{"formula": "tetragonal FeTe", "sg": "P4/nmm", "xc": "r2SCAN+D4", "V/N [Å^3/atom]": 25.6, "experiment": "FeTe (P63/mmc): volume = 17.67 Å³/atom (diffraction)"}